First-principles data

Task: estimate the DFT-r2SCAN result for intermetallic TiNbCu4 (#38) (+0.5% equibiaxial strain in (001)).
Answer: average volume per atom 13.5 Å³/atom

Q: What does DFT-r2SCAN give for rocksalt zirconium nitride?
A: The average volume per atom is 12.1 Å³/atom.
Experimentally, ZrN (Fm-3m) has a volume of 11.99 Å³/atom (diffraction).